Ge2SbTe4 [C2/m], (110) surface, 11.6 Å film by r2SCAN => density of states within about 0.2 eV of the Fermi level 0.278 states/eV per atom
Nb3Se4 [P63/m], (0001) surface, 5.1 Å film by r2SCAN => theoretical band gap 0.0 eV [measured: bulk Nb3Se4 (P63/m): band gap 0 eV (a metal, no gap)]
L12 Ni₃Al, germanium on the nickel site, 1 out of 24 by PBEsol => substitution energy -0.7 eV
MoReS₃Se [Cm], two-dimensional crystal, N = 2 layers by optPBE-vdW (remark: doubtful) => work function 4.4 eV
Fe₄IrAl₅ [P4/mmm] by HISS (remark: doubtful: the run may have ended in a false, metastable or unconverged electronic or spin state) => density of states within about 0.2 eV of the Fermi level 0.217 states/eV per atom, spin polarisation near the Fermi level -5.99 %, largest spin moment on one atom 2.571 μB
TaPd2, (001) film, about 12 Å thick, with Ni for the outermost Pd by PBEsol => density of states within about 0.2 eV of the Fermi level 0.780 states/eV per atom
tetragonal U₃Si, (101) surface plane, thickness t = 4.8 Å by HSE06 (remark: doubtful: it includes the strain energy of another functional's geometry) => surface energy 1.7 J/m²
PtAgF₆ [P-31c], neutral platinum vacancy, 48-atom cell, chemical potentials of the pure elements by HSE06 (remark: doubtful: it includes the strain energy of another functional's geometry) => formation energy 6.5 eV
Ta2W3 [P4/mmm], Ti substituting for W (site 3 of 4), 1 in 24 by PBEsol => substitution energy 0.1 eV
BaAg2SiSe2Te2 [Fmm2], (110) surface, 10.9 Å film by HISS => ionization potential 5.8 eV
KAlS2 [C2], neutral S vacancy (4-fold site), 32-atom cell, from the pure elements by r2SCAN+rVV10 => formation energy 3.9 eV
Ba6Au3As2P [Immm] by rSCAN (remark: doubtful: it includes the strain energy of another functional's geometry) => energy of mixing from Ba2AuP and Ba2AuAs in the Fm-3m structure -0.124 meV/atom
Ir2Si [Pnma], Zn substituting for Si, 1 in 8 by PBEsol => substitution energy 1.6 eV
TiAuAl [P-6m2], (11-20) surface plane, thickness t = 4.3 Å by PBEsol => work function 4.6 eV
CoNiAs [F-43m] by PBEsol => density of states within about 0.4 eV of the Fermi level 0.716 states/eV per atom
Ga₈Se₃S₅ [P1], neutral gallium vacancy (site 2 of 8), 32-atom cell, chemical potentials of the pure elements by HSE06+D3(BJ) (remark: doubtful: it includes the strain energy of another functional's geometry) => formation energy 2.8 eV
In₄Al₄N₂As₃P₃ [Cm] by PBEsol => volume 21 Å³ per atom
Y₄AgAl₃ [P4/mmm], (110) surface plane, thickness t = 5.0 Å by EV93 => work function 2.7 eV
InAl₃Te₂S₂ [Cm] by r2SCAN+D3(BJ) => volume 27 Å³ per atom
BaRh₂F₁₂ [P-1] by r2SCAN+D3(BJ) => lattice constant a 4.872 Å, lattice constant b 4.934 Å, lattice constant c 8.817 Å
CdP₂ [Pna2₁], magnesium on the cadmium site, 1 out of 8 by vdW-DF3-opt1 => substitution energy -0.9 eV
YPdAs [P4/nmm], antimony on the arsenic site, 1 out of 8 by r2SCAN+SOC => density of states within about 0.4 eV of the Fermi level 0.117 states/eV per atom
La₃Ti₂N₆ [I4/mmm], (101) surface plane, thickness t = 3.9 Å by HSE06 (remark: doubtful: it includes the strain energy of another functional's geometry) => surface energy 1.1 J/m²
Co₃Ag₂Cu₃ [Cm], neutral copper vacancy (next to 2 Ag, 6 Co and 4 Cu), supercell size: 24 atoms by HSE06 => density of states within about 0.4 eV of the Fermi level 0.271 states/eV per atom